Task: estimate the PBEsol result for RuFeNa2O6 (No. 148).
Answer: lattice constant a 5.242 Å, lattice constant c 12.76 Å, density 4.906 g/cm³ and mean distance to the nearest neighbour 1.950 Å

Q: What does HSE06 give for ordered Hf1.5Zr0.5Ni2GaSb (No. 5) (ε_[001] = -1.2%, uniaxial)?
A: The lattice constant a is 8.383 Å, the lattice constant b is 11.93 Å, the lattice constant c is 5.883 Å, the density is 9.859 g/cm³, the mean distance to the nearest neighbour is 2.539 Å and the shortest distance from Sb to its first shell of neighbours is 2.557 Å.

Q: What does HSE06+D3 give for SbSe2 (No. 12) (-2% isotropic strain within the (001) plane)?
A: The lattice constant a is 15.88 Å, the lattice constant b is 3.966 Å, the lattice constant c is 12.44 Å, the density is 5.694 g/cm³, the mean distance to the nearest neighbour is 2.501 Å and the shortest distance from Se to its first shell of neighbours is 2.347 Å.

Q: What does r²SCAN give for GaIn5P6 (No. 156)?
A: The lattice constant a is 4.113 Å, the lattice constant c is 20.33 Å, the density is 4.626 g/cm³, the mean distance to the nearest neighbour is 2.504 Å, the shortest distance from P to its first shell of neighbours is 2.373 Å and the longest distance from P to its first shell of neighbours is 2.569 Å.

Task: estimate the HSE06 result for CsAuO (I4/mmm).
Answer: lattice constant a 10.31 Å, lattice constant c 6.237 Å, density 6.932 g/cm³ and mean distance to the nearest neighbour 2.371 Å
Experiment gives it a = 10.16, c = 6.17 Å (diffraction). Experiment gives CsAuO (tetragonal, KAgO type, I-4) a density of 7.26 g/cm³ (directly measured density).

Task: estimate the rev-vdW-DF2 result for Se2Cl (No. 12).
Answer: lattice constant a 12.60 Å, lattice constant b 3.599 Å, lattice constant c 7.602 Å, density 4.188 g/cm³, mean distance to the nearest neighbour 2.557 Å and β of the conventional cell 117.2 °

Q: What does rVV10 give for C14H12N2S4 (No. 2) (at p = 2 GPa)?
A: The lattice constant a is 4.250 Å, the lattice constant b is 8.670 Å, the lattice constant c is 9.062 Å, the density is 1.731 g/cm³, the mean distance to the nearest neighbour is 1.204 Å and the shortest distance from C to its first shell of neighbours is 1.084 Å.

Task: estimate the HSE06 result for Zn2PN3 (Cmc21) (-1% biaxial strain in the (001) plane).
Answer: lattice constant a 9.268 Å, lattice constant b 5.409 Å, lattice constant c 4.950 Å, density 5.454 g/cm³, mean distance to the nearest neighbour 1.746 Å and shortest distance from N to its first shell of neighbours 1.601 Å
As measured, Zn2PN3 (Cmc21) has a = 9.378, b = 5.477, c = 4.924 Å (powder X-ray diffraction, on the paper's own axes).

Task: estimate the HSE06+D3 result for CI2Se4 (No. 33) (at p = 6 GPa).
Answer: lattice constant a 20.74 Å, lattice constant b 3.847 Å, lattice constant c 8.354 Å, density 5.796 g/cm³, mean distance to the nearest neighbour 2.154 Å and shortest distance from I to its first shell of neighbours 2.625 Å

Q: What does HSE06 give for VCrRbCl6 (No. 163) (+1.5% isotropic strain within the (0001) plane)?
A: The lattice constant a is 6.412 Å, the lattice constant c is 14.64 Å, the density is 2.555 g/cm³, the mean distance to the nearest neighbour is 2.489 Å, the shortest distance from Cl to its first shell of neighbours is 2.369 Å and the longest distance from Cl to its first shell of neighbours is 2.505 Å.

Q: What does r²SCAN give for Sc2Ba2O5 (No. 55) (at p = 6 GPa)?
A: The lattice constant a is 5.859 Å, the lattice constant b is 11.58 Å, the lattice constant c is 3.961 Å, the density is 5.493 g/cm³ and the mean distance to the nearest neighbour is 2.151 Å.

Task: estimate the r2SCAN+D3(BJ) result for AgSe2Br6 (No. 2) (at p = 1 GPa).
Answer: lattice constant a 4.085 Å, lattice constant b 7.685 Å, lattice constant c 8.717 Å, density 4.778 g/cm³, mean distance to the nearest neighbour 2.416 Å and mean distance from the Ag site to its 4 nearest neighbours 2.614 Å

Q: What does r²SCAN give for L12 Pd3Ti (-2.4% isotropic strain within the (111) plane)?
A: The lattice constant a is 3.853 Å, the density is 10.67 g/cm³, the mean distance to the nearest neighbour is 2.687 Å, the shortest distance from Pd to its first shell of neighbours is 2.687 Å, the longest distance from Pd to its first shell of neighbours is 2.761 Å and the strain normal to the (111) plane is 1.644 %.
Experimentally, unstrained Pd3Ti (Pm-3m) has a = 3.82 Å (diffraction).

Task: estimate the r²SCAN result for ordered Ta0.25Nb0.75Ni2 (No. 156).
Answer: lattice constant a 4.760 Å, lattice constant c 7.743 Å, density 10.16 g/cm³, mean distance to the nearest neighbour 2.484 Å, shortest distance from Ta to its first shell of neighbours 2.740 Å and longest distance from Ta to its first shell of neighbours 3.006 Å

Q: What does HSE06 give for NaSrSb (P63/mmc) (+0.5% uniaxial strain along [1-100])?
A: The lattice constant a is 5.667 Å, the lattice constant c is 6.906 Å, the density is 4.036 g/cm³, the mean distance to the nearest neighbour is 3.326 Å, the shortest distance from Sb to its first shell of neighbours is 3.263 Å and the longest distance from Sb to its first shell of neighbours is 3.722 Å.

Q: What does HSE06+D3 give for α-Bi2Se3 (ε_[1-100] = +1.5%, uniaxial)?
A: The lattice constant a is 4.176 Å, the lattice constant c is 29.36 Å, the density is 7.425 g/cm³, the mean distance to the nearest neighbour is 2.886 Å, the shortest distance from Bi to its first shell of neighbours is 2.840 Å and the longest distance from Bi to its first shell of neighbours is 3.076 Å.
In experiments on unstrained Bi2Se3 (R-3m), the density is 7.51 g/cm³ (298 K). In experiments on unstrained Bi2Se3 (rhombohedral alpha, R-3m), a = 4.143, c = 28.636 Å (hexagonal setting).

Task: estimate the PBEsol result for VTe (No. 63) (ε_[100] = -1.2%, uniaxial).
Answer: lattice constant a 4.156 Å, lattice constant b 7.230 Å, lattice constant c 5.503 Å, density 7.172 g/cm³, mean distance to the nearest neighbour 2.759 Å and longest distance from V to its first shell of neighbours 2.777 Å

Task: estimate the HSE06+D3 result for gamma-InSe (R3m) (+2.4% biaxial strain in the (10-10) plane).
Answer: lattice constant a 4.026 Å, lattice constant c 26.31 Å, density 5.145 g/cm³, mean distance to the nearest neighbour 2.639 Å, shortest distance from Se to its first shell of neighbours 2.639 Å and longest distance from Se to its first shell of neighbours 2.655 Å
Experiment gives unstrained InSe (rhombohedral, R3m) a = 4.005, c = 24.96 Å (X-ray diffraction) and a density of 5.59 g/cm³.

Q: What does PBEsol give for monoclinic RbCN (at p = 0.5 GPa)?
A: The lattice constant a is 7.684 Å, the lattice constant b is 4.624 Å, the lattice constant c is 8.942 Å, the density is 2.474 g/cm³, the mean distance to the nearest neighbour is 1.768 Å and the mean distance from the Rb site to its 8 nearest neighbours is 3.139 Å.
Experiment gives RbCN (Cc) a = 7.8, b = 4.876, c = 9.527 Å (4 K, neutron powder diffraction, on the paper's own axes). Experiment gives RbCN (cubic, Fm-3m) at ambient pressure a density of 2.32 g/cm³.

Task: estimate the r2SCAN+rVV10 result for SnPb2S3 (No. 38) (ε_[001] = -1%, uniaxial).
Answer: lattice constant a 12.59 Å, lattice constant b 4.113 Å, lattice constant c 11.57 Å, density 6.974 g/cm³, mean distance to the nearest neighbour 2.648 Å and shortest distance from Sn to its first shell of neighbours 2.527 Å

Q: What does HSE06 give for ordered Fr2KI0.5Cl2.5 (No. 164) (at p = 2 GPa)?
A: The lattice constant a is 4.743 Å, the lattice constant c is 23.86 Å, the density is 4.552 g/cm³, the mean distance to the nearest neighbour is 3.342 Å, the shortest distance from Fr to its first shell of neighbours is 3.440 Å and the longest distance from Fr to its first shell of neighbours is 3.445 Å.

Q: What does r²SCAN give for ordered Al0.125In0.375Ga0.5P0.75Sb0.25 (No. 6)?
A: The lattice constant a is 7.096 Å, the lattice constant b is 4.097 Å, the lattice constant c is 13.62 Å, the density is 4.597 g/cm³, the mean distance to the nearest neighbour is 2.455 Å and the β of the conventional cell is 100.0 °.

Task: estimate the r2SCAN+D3(BJ) result for Hf2VSSe5 (No. 8).
Answer: lattice constant a 13.73 Å, lattice constant b 3.620 Å, lattice constant c 8.691 Å, density 6.699 g/cm³, mean distance to the nearest neighbour 2.551 Å and β of the conventional cell 106.7 °

Task: estimate the HSE06 result for KFr2I3 (No. 164) (P-3m1-ordered, unlike-pair fraction 33%).
Answer: lattice constant a 5.406 Å, lattice constant c 13.45 Å, density 4.223 g/cm³ and mean distance to the nearest neighbour 3.801 Å